Calculated properties

r2SCAN+rVV10 run on ClI5Ir2P3Rh (Cm) (remark: doubtful: it includes the strain energy of another functional's geometry) finished: formation enthalpy = -0.5 eV atom⁻¹
GGA-PBEsol run on AlGaIn2P4 (Cm) (remark: without LO-TO splitting) finished: ω_max(Γ) = 420 cm⁻¹
HSE run on AuPdTi (I4mm) finished: DOS near E_F (about ±0.2 eV) = 0.327 states/eV per atom, average Fermi velocity = 5.381 10⁵ m/s
GGA-PBEsol run on Ag3Cl4Cu (I-42m) finished: formation enthalpy = -0.4 eV atom⁻¹
HSE run on bismuth monotelluride (BiTe) (Fm-3m) finished: theoretical energy band gap = 0.0 eV
BLYP run on GaH5K2 (P4/mmm) finished: theoretical energy band gap = 1.3 eV
rVV10 run on GaGeSbSe4 (R3m), fixed ScGeSbSe4 cell finished: wavenumber of the lowest-lying optical phonon at the Brillouin zone centre (negative if imaginary) = 22.42 cm⁻¹
r²SCAN run on KNaYScS4 (P2/m) finished: crystal density = 2.884 g/cm3, mean nearest-neighbour distance = 2.757 Å, lattice constant a = 6.780 Å, b-axis lattice constant = 3.918 Å, c lattice constant = 7.386 Å, conventional unit-cell parameter β = 108.0 deg
HSE run on CoIn2 (P4/mmm) finished: atomic volume = 19 Å3/atom; vs observed: CoIn2 (Fddd): volume 18.46 Å³/atom (diffraction)
GGA-PBEsol run on BaZrS3 (R-3c) finished: atomic volume = 24 Å3/atom
r2SCAN+rVV10 run on AlPd2SbZr2 (I-42d) (remark: doubtful) finished: hole effective mass m_h* harmonically averaged over directions = 0.646 mₑ
r²SCAN run on Ir3Ru3W2 (Amm2) finished: formation enthalpy = -0.3 eV atom⁻¹
HSEsol run on CuMgP2Y (P3m1) finished: theoretical min. direct gap = 1.899 eV
GGA-PBEsol run on AlHfNaO4 (I-4) finished: VRH shear modulus G = 21.06 GPa, Young's modulus (Voigt–Reuss–Hill average) = 53.62 GPa, elastic modulus C11 = 67.93 GPa, elastic modulus C12 = 25.38 GPa, elastic modulus C13 = 28.15 GPa
GGA-PBEsol run on CdPb5Se3Te3 (P3m1) (remark: doubtful) finished: static ε_r = 134
r²SCAN run on Cs4F5In (I4) finished: formation enthalpy = -2.6 eV atom⁻¹